rVV10 predicts that 3R-molybdenum diselenide (remark: without LO-TO splitting) has a highest optical phonon frequency at Γ of 327 cm⁻¹. In the lab, MoSe2 (monolayer, P63/mmc) shows a highest zone-centre phonon of 355.1 cm⁻¹ (monolayer, 4 K, near-resonant Raman).